DFT results

La2PbSb4 in P-4m2, tetragonal by r²SCAN+rVV10 => calculated E_gap 0.00 eV
BiCoO3 in Pbcm, orthorhombic by r²SCAN+U => calculated E_gap 1.43 eV [measured: BiCoO3 (tetragonal perovskite, P4mm): band gap 1.7 eV (powder, soft X-ray emission and absorption)]